formula, space group, system, functional, remark, result, measured
triclinic C6H10INO2, P-1, P = 8 GPa, rVV10, -, mh* (harmonic average over directions) 2.079 mₑ, -
monoclinic Al2SeSCl2, Pm, +1.2% axial strain in the [010] direction, MN12-SX, doubtful, mh* (harmonic average over directions) 2.044 mₑ, -
GaOBr, Pmmn, -, DFT-LDA, doubtful, mh* (harmonic average over directions) 1.193 mₑ, -
C3H9ClSn, P21/m, -, HSE06+D3, doubtful, mh* (harmonic average over directions) 3.525 mₑ, -
monoclinic C5H12N2S, P21/c, -, r2SCAN+D4, -, mh* (harmonic average over directions) 3.328 mₑ, -
monoclinic C2H4N2NiSe4, P21/c, using the C2H4N2NiS4 cell parameters, rVV10, doubtful, mh* (harmonic average over directions) 3.572 mₑ, -
trigonal SnInNaF6, P312, -, TASK, -, mh* (harmonic average over directions) 1.829 mₑ, -
hexagonal UO3, P6/mmm, -, WC, -, mh* (harmonic average over directions) 0.815 mₑ, -
monoclinic Hg3Mg2BaO6, C2/m, -, r²SCAN, -, mh* (harmonic average over directions) 2.563 mₑ; Hill shear modulus 26.20 GPa; E_Hill 70.87 GPa; Voigt-Reuss-Hill Poisson ratio ν_VRH 0.352; isotropic aggregate VP 3.880 km s⁻¹, -
monoclinic Al2Mg3SiO8, Cm, "+1% (010) biaxial strain, out-of-plane dimension fixed", GGA-PBEsol, -, mh* (harmonic average over directions) 3.712 mₑ; strain energy 1.921 meV/atom; mean in-plane stress (negative in compression) 3.458 GPa, -
defect chalcopyrite HgGa2Se4, I-4, -, DFT-LDA, -, mh* (harmonic average over directions) 0.220 mₑ, -
monoclinic Al4BaO7, C2/c, +3.6% axial strain in the [001] direction, r²SCAN, doubtful, mh* (harmonic average over directions) 2.112 mₑ, -
tetragonal Cd4S2SeTe, P-4m2, -, HLE17, doubtful, mh* (harmonic average over directions) 0.739 mₑ, -
monoclinic C3H5ClN2Se, P21/c, -, rVV10, doubtful, mh* (harmonic average over directions) 3.492 mₑ, -
monoclinic BiLuBa2O6, C2/m, -, SCAN, doubtful, mh* (harmonic average over directions) 1.017 mₑ, -
orthorhombic HgAuCsTe2, Cmme, -, r²SCAN, -, mh* (harmonic average over directions) 0.562 mₑ; Hill shear modulus 5.18 GPa; E_Hill 14.03 GPa; Voigt-Reuss-Hill Poisson ratio ν_VRH 0.354; isotropic aggregate VP 1.827 km s⁻¹, -
Cs3Ag3As2, R-3m, -, rMGGAC, -, mh* (harmonic average over directions) 1.196 mₑ, -
tetragonal TiAlAgSe4, I-4, using the AgAlSnSe4 cell parameters, GGA-PBEsol, -, mh* (harmonic average over directions) 1.037 mₑ, -
K5AgAs2, R-3m, on the lattice of Rb5AgAs2, GGA-PBEsol, doubtful, mh* (harmonic average over directions) 1.061 mₑ, -
InGa2AlSb4, Aem2, -, r²SCAN, -, mh* (harmonic average over directions) 0.093 mₑ; median optical transition energy 3.384 eV; energy relative to the ordered I-4 structure 1.974 meV/atom, -
monoclinic Be3Hg2Se3Te2, Cm, -, r²SCAN, -, mh* (harmonic average over directions) 0.401 mₑ, -
hexagonal ZrMgTe2, P63/mmc, -, GGA-PBEsol, doubtful: the gap is so narrow that the bands may be inverted, mh* (harmonic average over directions) 0.791 mₑ, -
tetragonal Ca2Sr2Sb2Se, I4/mmm, -, GGA-PBEsol, -, mh* (harmonic average over directions) 0.291 mₑ, -
γ-TeO2, P212121, -, GGA-PBEsol, -, mh* (harmonic average over directions) 2.999 mₑ; median optical transition energy 5.904 eV, -
orthorhombic Li5PS4Cl2, Amm2, -4.5% axial strain in the [010] direction, GGA-PBEsol, -, mh* (harmonic average over directions) 1.054 mₑ; strain energy 4.967 meV/atom; σ_uniaxial (tensile > 0) -1.862 GPa, -
cubic Ni2SiO4, Fd-3m, +3% (001) biaxial strain, GGA-PBEsol, -, mh* (harmonic average over directions) 1.421 mₑ; highest spin moment of any atom 1.556 μB; strain energy 17.46 meV/atom; mean in-plane stress (negative in compression) 9.842 GPa, "unstrained Ni2SiO4 (Pnma): ordered moment = 2.03 μB (for Ni, 2 K, neutron powder diffraction)"
triclinic Cd2Pb4O4BrCl3, P1, -1.5% (010) biaxial strain, DFT-LDA, -, mh* (harmonic average over directions) 1.071 mₑ, -
C26H26S2, P-1, at 1 GPa, r2SCAN+rVV10, -, mh* (harmonic average over directions) 1.621 mₑ, -
orthorhombic AlGaIn2N4, Imm2, +1% (001) biaxial strain, r²SCAN, -, mh* (harmonic average over directions) 0.734 mₑ; strain energy 1.405 meV/atom; mean in-plane stress (negative in compression) 1.804 GPa, -
orthorhombic SO2Cl2, Fdd2, -, r2SCAN+D3(BJ), doubtful: it relaxed to a cell whose proportions differ from the given one's by over 8%, mh* (harmonic average over directions) 5.319 mₑ, -
C5H3BrN2O2, P1, at 4 GPa, r2SCAN+D3(BJ)-ATM, doubtful, mh* (harmonic average over directions) 2.024 mₑ, -
rhombohedral SnMnInTlI6, R3, -, r²SCAN, -, mh* (harmonic average over directions) 0.526 mₑ; highest spin moment of any atom 4.462 μB, -